Computed values

InS [P6$_{3}$/mmc, hexagonal], two-dimensional crystal, 2 layers by HSE06@PBE -> calculated lowest direct band-gap energy E$_{dir}$ 2.203 eV [observed: bulk InS (orthorhombic, Pnnm): smallest direct gap = 2.58 eV (single crystal, 10 K, optical absorption)]
MnPtSe$_{4}$, two-dimensional crystal by PBE+U -> net magnetic moment μ 0.50 μ_B/atom
CdTiCl$_{6}$, two-dimensional crystal by GGA-PBEsol -> EA 5.74 eV
nantokite (CuCl) by GGA-PBEsol -> a-axis lattice constant 5.295 Å, crystallographic density D$_{x}$ 4.429 g/cm3, mean nearest-neighbour distance 2.293 Å, mean interatomic distance between chlorine and its 4 nearest neighbouring atoms 2.293 Å [observed: a = 5.41 Å (zincblende (B3), 298 K), density = 4.139 g/cm³ (sphalerite, 298 K, X-ray density)]
ZrHfO$_{4}$ (0 1 0) surface [P2$_{1}$/m, monoclinic], 5.2 Å film by HSE06@PBE -> E$_{vac}$ − E$_{VBM}$ 6.57 eV
CsCl-type RbBr [Pm-3m] by HSE06 hybrid DFT -> calculated lowest direct band-gap energy E$_{dir}$ 5.570 eV [observed: RbBr (NaCl structure, Fm-3m): band gap = 7.2 eV]
SnPbSSe (11$\bar{2}$0) surface [P3m1, trigonal], 8.1 Å film by HSE03 (remark: doubtful: the cells may differ in a second way, such as a distortion that only some of them made, so their differences needn't come from the stated change) -> E$_{vac}$ − E$_{VBM}$ 4.69 eV
CoNiB$_{2}$ (0 1 0) surface [Amm2, orthorhombic], 5.8 Å film by DFT-LDA -> calculated electronic band gap 0.00 eV
Bi$_{3}$SbSeTe$_{5}$ (0 1 0) surface [Cm, monoclinic], 8.6 Å film by DFT-LDA -> E$_{vac}$ − E$_{VBM}$ 4.81 eV
alpha-quartz SiO2 [P3221], (0001) surface, 9.1 Å film by PET-OMat-S (machine-learned potential) -> E$_{surf}$ 2.24 J/m2 [observed: SiO2 (quartz, P3121): mean surface energy = 0.78 J/m² (powder)]
Sn$_{2}$SSe$_{2}$Te [P3m1, trigonal], $\mathrm{Bi_{Te}}$, under -1% of biaxial strain in the (0001) plane (on the ordered crystal's own axes), 1 in 4 by PBE+D3(BJ) -> a-axis lattice constant 3.816 Å, change in average atomic volume -0.168 %
GaBP$_{2}$ [R3m, rhombohedral], $\mathrm{Va_{Ga}}$ (q = 0), under +1% of biaxial strain in the (0001) plane ({111} on the underlying cubic axes), 28-atom cell by GGA-PBE (remark: doubtful) -> calculated widest gap in the density of states around E$_{F}$ 0.415 eV